Compound	Space group	System	Theory	Remark	Result	observed
K2ScTlBr6	No. 146	neutral Ne_i, 30-atom cell	r2SCAN+D3(BJ)-ATM	doubtful: the cells may differ in a second way, such as a distortion that only some of them made, so their differences needn't come from the stated change	calculated widest band gap in the vicinity of the Fermi level 3.124 eV; calculated energy of the lowest unoccupied state relative to the highest occupied state 3.124 eV	-
Y8GaAl2	No. 2	-	r2SCAN+D3(BJ)-ATM	-	density of states within about 0.4 eV of the Fermi energy 0.953 states/eV per atom	-
NbWS3Te	No. 25	Fe_W (6-fold site), 25% Fe	LDA	-	density of states within about 0.4 eV of the Fermi energy 0.414 states/eV per atom	-
Ca2VO3	No. 71	Cl_O (site 1 of 2), 1 in 24	AM05	doubtful: it includes the strain energy of another functional's geometry	substitution energy E_sub 4.76 eV	-
LuAgTe2	No. 113	(101) surface plane, 7.7 Å film	optPBE-vdW	-	VBM depth below vacuum 5.47 eV	-
MgYCuP2	P3m1	Ag substituting for Mg, 1 in 9	r2SCAN	-	calculated energy of the lowest unoccupied state relative to the highest occupied state 0.000 eV	-
AgCu6In	No. 187	Mn_Cu (site 1 of 2), 1 in 18	PBEsol	-	substitution energy E_sub 0.65 eV	-
ZrNi2Si	-	(10-10) thin film, about 10 Å thick (on the ordered crystal's own axes)	HSE06	-	calculated energy band gap 0.00 eV	-
Ca2Pd9Sb4	No. 164	Y_Ca, 16.7% Y	r2SCAN	doubtful: the cells may differ in a second way, such as a distortion that only some of them made, so their differences needn't come from the stated change	lattice parameter along the a axis 4.515 angstrom; lattice parameter c 16.28 angstrom; average distance from the dopant site to its 14 nearest neighbors 3.205 angstrom; relative change in mean atomic volume 0.331 %	-
NbNiGe	I4/mmm	(001) surface, 19.3 Å film	HSE06	doubtful: it includes the strain energy of another functional's geometry	E_surf 2.06 J m-2	-
IrGaAl4	No. 141	-	PET-OMAD-S (machine-learned potential)	-	bulk modulus B0 92 GPa	-
Sc5Sb3S	No. 162	N_S, 1 in 6	HISS	-	density of states within about 0.4 eV of the Fermi energy 0.507 states/eV per atom	-
Pt6Cu2Zn	No. 69	-	HISS	-	density of states within about 0.4 eV of the Fermi energy 0.469 states/eV per atom	-
ordered In0.5Ga0.5P0.375As0.625	No. 6	Si_As (site 3 of 5), 1 in 10	r2SCAN	-	lattice parameter along the a axis 9.789 angstrom; b 4.034 angstrom; lattice parameter c 9.885 angstrom; average distance from the dopant site to its 4 nearest neighbors 2.544 angstrom; relative change in mean atomic volume -0.351 %	-
ZnAs2	No. 96	Hg_Zn, 1 in 16	PBEsol	-	substitution energy E_sub 0.65 eV	-
Nb2PtRh5	P4/mmm	far pair	r2SCAN+SOC	-	E_int of the pair (< 0 for attraction) 0.097 eV	-
Co2HfSi2	No. 139	Re_Si, 1 in 10	SG4	-	density of states within about 0.4 eV of the Fermi energy 0.635 states/eV per atom	-
Ru4Zn2GaGe	No. 123	neutral Ge_Ru, 32-atom cell	optB88-vdW	-	density of states within about 0.4 eV of the Fermi energy 0.849 states/eV per atom	-
Hg2As3Br	C2/c	Zn substituting for Hg, 1 in 12	HSE06	doubtful: it includes the strain energy of another functional's geometry	substitution energy E_sub -0.51 eV	-
MgGeSbAs	No. 24	-	HSE12	-	volume 27.5 Å³/atom	-
Ru4Ir4Co	No. 139	(100) surface plane, 8.0 Å film	PBEsol	-	workfunction 4.73 eV	-
MgTe	No. 36	-	PET-OMAD-S (machine-learned potential)	-	volume 33.3 Å³/atom	MgTe (P63mc): volume = 32.42 Å³/atom (diffraction)
Zr4InC2S	P-6m2	(11-20) surface, 8.4 Å film	PBEsol	-	workfunction 3.15 eV	-
TaTi2SnS8	No. 12	neutral V_S (site 2 of 4), 24-atom cell, from the pure elements	rev-vdW-DF2	doubtful: it includes the strain energy of another functional's geometry	formation enthalpy 2.78 eV	-